Simulation summary

Task: estimate the r2SCAN0 result for SrHI3O9 in P21/c.
Answer: unit cell dimension a 7.032 Å, cell parameter along the b axis 16.032 Å, unit-cell parameter c 7.361 Å and lattice angle β 93.08 deg

In experiments on NbO2 (I41/a), the shear modulus is 97.19 GPa (tetragonal, 296 K, Hill average from single-crystal constants, ultrasonic pulse), the Poisson's ratio is 0.318 (tetragonal, 298 K, Hill average from single-crystal constants, ultrasonic pulse), the C11 is 433 GPa (low-temperature phase (distorted rutile), single crystal, low temperature), the C12 is 93 GPa (low-temperature phase (distorted rutile), at low temperature) and the C13 is 171 GPa (low-temperature phase (distorted rutile), at low temperature).
Q: What does vdW-DF2 give for alpha-niobium(IV) oxide in I41/a?
A: The effective isotropic shear modulus μ is 81.8 GPa, the polycrystalline elastic modulus E is 215 GPa, the Poisson's ratio of a randomly oriented polycrystal is 0.317, the C11 is 329 GPa, the C12 is 115 GPa and the C13 is 140 GPa.

When SmScO3 (Pnma) is measured, the optical gap is 5.55 eV (from extrapolating the direct absorption edge, at an unstated temperature, by spectroscopic ellipsometry, on a film).
Q: What does PBE0 give for orthorhombic samarium scandium oxide in Pnma (r²SCAN-relaxed geometry) (remark: 4f levels left out)?
A: The calculated direct gap Eg^dir is 6.99 eV.

Experiment gives InBr3 (C2/m) a formation enthalpy of -428.8 kJ/mol, or -1.111 eV per atom (at 298 K).
Q: What does r2SCAN+D3 give for InBr3 in C2/m?
A: The E_f is -1.01 eV per atom.

Task: estimate the r2SCAN+rVV10 result for Li2SO4·H2O in P21.
Answer: cohesive energy 4.30 eV per atom

Task: estimate the vdW-DF3-opt2 result for L21 MnRu2Si.
Answer: E_f -0.43 eV per atom

Measurements on Sb (R-3m) find a volume of 29.96 Å³/atom (4 K, diffraction).
Q: What does optB86b-vdW give for rhombohedral Sb in R-3m?
A: The atomic volume is 31.0 Å³/atom.

In experiments on LiAlPO5H (P-1), the volume is 8.90 Å³/atom (diffraction).
Q: What does PBE0 give for triclinic LiAlPO5H in P-1?
A: The atomic volume is 9.0 Å³/atom.

Q: What does RPBE give for hexagonal lutetium manganite in P63cm?
A: The C33 is 300 GPa, the C44 is 90.2 GPa and the C66 is 52.8 GPa.

In the lab, Sb5O7I (P21/c) shows an optical gap of 3.3 eV (2MC, single crystal, 298 K, optical absorption edge).
Task: estimate the G₀W₀@r2SCAN, plus r2SCAN's shift by spin-orbit coupling result for 2MC-Sb5O7I (geometry from r2SCAN plus rVV10 nonlocal correlation).
Answer: calculated energy gap 4.08 eV

Experiment gives Sn3MgCs2Se8 (P212121) a = 7.905, b = 12.766, c = 18.474 Å (293 K, diffraction, on the paper's own axes).
Task: estimate the MS2 result for orthorhombic Sn3MgCs2Se8 in P212121.
Answer: unit cell dimension a 8.019 Å, cell parameter along the b axis 13.244 Å and unit-cell parameter c 18.636 Å

Q: What does HSE06 give for cubic FeTi in Pm-3m?
A: The site-resolved spin magnetic moment of Ti is 1.35 μB and the site-resolved spin magnetic moment of Fe is 2.78 μB.

Task: estimate the LAK result for half-Heusler BiPdGd.
Answer: site-resolved spin magnetic moment of Gd 7.09 μB

When BiPtLu (F-43m) is measured, a = 6.58 Å (half-Heusler (MgAgAs type), single crystal, X-ray diffraction).
Q: What does r2SCAN+D4 give for half-Heusler BiPtLu?
A: The unit cell dimension a is 6.602 Å.

Measurements on ZnGeAs2 (I-42d) find a band gap of 1.15 eV.
Q: What does B3LYP give for chalcopyrite zinc germanium diarsenide in I-42d (r²SCAN-relaxed geometry)?
A: The calculated direct gap Eg^dir is 1.16 eV.

Q: What does r2SCAN0 give for Sr2PbO4-type dicadmium stannate?
A: The calculated energy gap is 3.28 eV.

When FeSe2 (Pnnm) is measured, the volume is 16.48 Å³/atom (50 K, diffraction).
Q: What does revTPSS give for orthorhombic iron diselenide?
A: The atomic volume is 16.1 Å³/atom.

Experiment gives Al2Sc (Fd-3m) a formation enthalpy of -141.6 kJ/mol (reaction calorimetry).
Task: estimate the HSE06+D3 result for C15 Al2Sc.
Answer: E_f -0.55 eV per atom

In experiments on CsF (Fm-3m), the volume is 27.11 Å³/atom (diffraction).
Task: estimate the HSE06 result for rock-salt CsF in Fm-3m.
Answer: atomic volume 28.0 Å³/atom

Task: estimate the optB88-vdW result for hexagonal Ga3Ce3Ge2O10S3 in P-62c.
Answer: net magnetic moment μ 0.14 Bohr magnetons per atom

Task: estimate the PBEsol result for monoclinic zirconium chloride in P2/c.
Answer: calculated energy gap 3.69 eV

Q: What does r2SCAN+rVV10 give for orthorhombic gadolinium scandium oxide (remark: in its own antiferromagnetic order)?
A: The net magnetic moment μ is 0.00 Bohr magnetons per atom.

Q: What does HSE06, corrected for spin-orbit coupling give for BaHgSe2 in Pmc21?
A: The E_f is -1.34 eV per atom.

Experimentally, V4GaS8 (R3m) has an ordered moment of 0.3 μB (for V, the larger of two sites' moments, at 1.5 K, by neutron diffraction, on a powder).
Task: estimate the r²SCAN result for cubic V4GaS8.
Answer: site-resolved spin magnetic moment of V 1.15 μB